Simulation summary

Compound; Symmetry; experiment; Functional; Volume [Å³/atom]
Sr2Pt2Ga; C2/c; -; r2SCAN; 23.5
CuBeGaSe3; C222_1; -; r2SCAN; 20.2
Ag2CdGeTeSe3; Cm; -; r²SCAN+rVV10; 27.3
Ag16Cu8P8SeS31; P1; -; r²SCANh; 20.0
Mg3Au2Ga3; Cmcm; -; r2SCAN; 18.6
Y27ZnB53; P-6m2; -; r2SCAN; 12.3
Mg5Te4S; I-4; -; r²SCAN+rVV10; 30.8
CoRuAl2; P4/mmm; -; r2SCAN; 12.4
VSi23O48; P1; -; r2SCAN; 23.6
CuNi2O4; Fd-3m; -; r2SCAN; 9.5
BiCuTe2; Pnma; -; r2SCAN; 30.4
L12-ordered CoPt3; -; volume = 14.06 Å³/atom (diffraction); r2SCAN; 14.5
ZrRhSb; F-43m; -; r2SCAN; 20.8
half-Heusler YNiBi; F-43m; -; r2SCAN; 22.4
BiGeSe3; P-31m; -; HSE06+D3; 26.3
CdZnTeSe; R3m; -; r²SCAN+rVV10; 28.2